First-principles data

| compound | space group | functional | average volume per atom [Å3/atom] | experiment |
|---|---|---|---|---|
| Tl2VCl6 | No. 225 | r2SCAN | 25.7 | - |
| ordered Rb0.5Li0.5Br | No. 71 | HSE06 | 32.1 | Rb0.5Li0.5Br (Cmcm): volume = 31.56 Å³/atom (diffraction) |
| WSTe | F-43m | r2SCAN | 22.7 | - |
| Ta3VB4 | Cm | PET-MAD-S 1.6 (machine-learned potential) | 10.7 | - |
| Ba4GeTeI2 | No. 10 | PBEsol | 42.2 | - |
| TaPd9Ga2 | No. 139 | MACE-MPA-0 (machine-learned potential) | 15.3 | - |
| ordered Ag2Te0.5Se1.5S | No. 8 | r2SCAN | 20.9 | - |
| ordered PbSe0.125S0.625Te0.25 | No. 42 | HSE06 | 29.4 | - |
| NbTa2NiAl8 | No. 69 | PBEsol | 15.3 | - |
| Ba4Pt8AsP3 | C222 | PET-MAD-S 1.6 (machine-learned potential) | 26.7 | - |
| PtPd3Bi8 | No. 148 | PBEsol | 25.2 | - |
| zirconium trisulfide (ZrS3) | No. 11 | rev-vdW-DF2 | 20.7 | - |
| Y4ScSiTe5 | No. 12 | r2SCAN | 30.2 | - |
| La4Pd2Sn5 | No. 12 | r2SCAN | 27.5 | - |
| HfZr2Co4Si4 | No. 44 | MACE-MPA-0 (machine-learned potential) | 14.2 | - |
| Li2AlPt3Pd6 | No. 12 | r2SCAN | 14.4 | - |
| CrB-type vanadium monoboride | - | r2SCAN | 9.0 | volume = 9.16 Å³/atom (295 K, diffraction) |
| Zr6N2O | No. 58 | MACE-MPA-0 (machine-learned potential) | 16.1 | - |
| Pd6SnTe2 | No. 189 | SevenNet-l3i5 (machine-learned potential) | 17.9 | - |
| HfZr4Ag | No. 123 | r2SCAN | 22.1 | - |
| Nb5Co6Pt | No. 71 | PBEsol | 13.6 | - |
| CuGa3P2Te2 | P-4m2 | r2SCAN | 23.6 | - |
| scandium niobate (ScNbO4) | No. 15 | r²SCAN+D3(BJ) | 10.8 | - |
| CdSnSCl2 | No. 63 | rVV10 | 25.2 | - |